According to DFT (PBEsol), SrSnO3 (I4/mcm) (on the lattice of SrTiO3) has a mean nearest-neighbor separation of 2.071 Å and an average distance from the Sn site to its 6 nearest neighbors of 1.981 Å.
According to DFT (PBEsol), GaAlB2N4 (Cm) (+1.2% biaxial strain in the (001) plane) has a first-shell N bond distance (max.) of 1.851 Å and a (001) out-of-plane strain of -0.633 %.
According to DFT-LDA, KNaMg2As2 (P4mm, tetragonal) (remark: doubtful) has a hole conductivity effective mass (directional harmonic mean) of 0.273 m_e.
When unstrained WSe2 (2H, P63/mmc) is measured, the band gap is 1.2 eV. According to DFT-LDA, 2H-tungsten diselenide (P63/mmc, hexagonal) ((0001)-plane biaxial strain: -0.8%) has a calculated energy gap of 0.9 eV.
According to PET-OMat-S (machine-learned potential), Sc5In2N7 (C2/m) has a softest optical mode frequency at q = 0 (negative if unstable) of 110.5 cm⁻¹.
As measured, unstrained BAs (cubic, F-43m) has a Young's modulus of 388 GPa (single crystal). As measured, unstrained BAs (zinc blende, F-43m) has a shear modulus of 128 GPa (single crystal, from measured elastic constants). According to DFT-LDA, boron arsenide (BAs) (P63mc, hexagonal) (constrained to the BP lattice) has a Voigt–Reuss–Hill shear modulus of 163.5 GPa, an isotropic Young's modulus in the Voigt–Reuss–Hill (VRH) scheme of 408.2 GPa, a single-crystal elastic constant C11 of 518.4 GPa, a single-crystal elastic constant C12 of 165.7 GPa and a single-crystal elastic constant C13 of 115.9 GPa.
According to DFT (PBEsol), CuGaSSe (Cc, monoclinic) (at 2 GPa) has a hole conductivity effective mass (directional harmonic mean) of 0.242 m_e.
According to DFT (PBEsol), Fe2Cu2InAl (P-6m2) has a calculated energy gap of 0.0 eV.